With DFT-PBEsol, we obtain for Ti2V4TaNbSi8 (Amm2) a V/N of 14.0 Å³ per atom.
Experiment gives NbCd3 (Pm-3m) a volume of 18.72 Å³/atom (diffraction). With DFT-PBE, we obtain for NbCd3 (Pm-3m) a V/N of 20.0 Å³ per atom.
Calculations on WZrS4 (P-6m2) with GFN1-xTB (tight binding) (remark: doubtful: it relaxed to a cell whose proportions differ from the given one's by over 8%) yield a V/N of 19.0 Å³ per atom.
In experiments on SrVO3 (Pm-3m), the volume is 11.35 Å³/atom (diffraction). With DFT-PBE, we obtain for cubic SrVO3 (Pm-3m) a V/N of 11.5 Å³ per atom.
With GFN1-xTB (tight binding), we obtain for CaTi2S4 (C2/m) (remark: doubtful: it relaxed to a cell whose proportions differ from the given one's by over 8%) a V/N of 16.3 Å³ per atom.
With PET-OMat-S+D3(BJ) (machine-learned potential), we obtain for Ga2TeSe (R3m) a V/N of 27.0 Å³ per atom.
With PET-OMat-S (machine-learned potential), we obtain for NbMoO5 (Amm2) (+1.2% biaxial strain in the (001) plane) a V/N of 14.3 Å³ per atom.
Calculations on HfRuTiN3 (P3m1) with DFT-PBE yield a V/N of 10.4 Å³ per atom.
In experiments on NiS (P63/mmc), the volume is 13.71 Å³/atom (300 K, diffraction). With DFT-PBE, we obtain for alpha-NiS (P63/mmc) (started as P63/mmc) a V/N of 13.4 Å³ per atom.
With DFT (LDA), we obtain for Sr2MoCrO6 (P4/mmm) (+1% equibiaxial strain in (001)) (remark: not the ground state) a V/N of 11.6 Å³ per atom.
Calculations on Ba2BiNbO6 (Fm-3m) with MACE-MPA-0 (machine-learned potential) yield a V/N of 16.6 Å³ per atom.
With vdW-DF2, we obtain for AlBN2 (P-6m2) a V/N of 13.3 Å³ per atom.
With DFT-PBE, we obtain for Li3Mn2Zn3 (P4mm) a V/N of 15.2 Å³ per atom.
Calculations on MgZn2S3 (P3m1) (+3% equibiaxial strain in (0001)) with PET-OMAD-S+D3(BJ) (machine-learned potential) yield a V/N of 20.4 Å³ per atom.
With DFT-PBEsol, we obtain for TaNbMo2Al12 (Pmmm) a V/N of 15.2 Å³ per atom.
Measurements on LiNbO3 (R3c) find a volume of 10.61 Å³/atom (293 K, diffraction). Calculations on LiNbO3 (R3c) with DFT (LDA) yield a V/N of 10.1 Å³ per atom.
Calculations on SnSi5C6 (Pm) with PET-MAD-S 1.6 (machine-learned potential) yield a V/N of 11.2 Å³ per atom.
With DFT-PBE, we obtain for Mo4Cr4CN7 (P3m1) (-1% equibiaxial strain in (0001)) (remark: doubtful) a V/N of 9.0 Å³ per atom.
With SevenNet-l3i5 (machine-learned potential), we obtain for Cu2CdSnTe2S2 (Fmm2) (+2% equibiaxial strain in (001)) a V/N of 26.3 Å³ per atom.
In experiments on unstrained AlAs (F-43m), the volume is 22.67 Å³/atom (diffraction). Calculations on WZ AlAs (-2% equibiaxial strain in (10-10)) with SevenNet-l3i5+D3(BJ) (machine-learned potential) yield a V/N of 22.3 Å³ per atom.
Calculations on TiTaRuAg (F-43m) (at p = 2 GPa) with DFT-PBE yield a V/N of 16.3 Å³ per atom.
Calculations on Ru3Ir (Pmm2) (+4.5% equibiaxial strain in (001)) with PET-OMat-S (machine-learned potential) yield a V/N of 14.8 Å³ per atom.
When Zr3Al (Pm-3m) is measured, the volume is 21.18 Å³/atom (diffraction). Calculations on L12 Zr3Al with DFT-PBE yield a V/N of 21.0 Å³ per atom.
With DFT (LDA), we obtain for InGa5N6 (Cm) (-0.5% equibiaxial strain in (001)) a V/N of 11.8 Å³ per atom.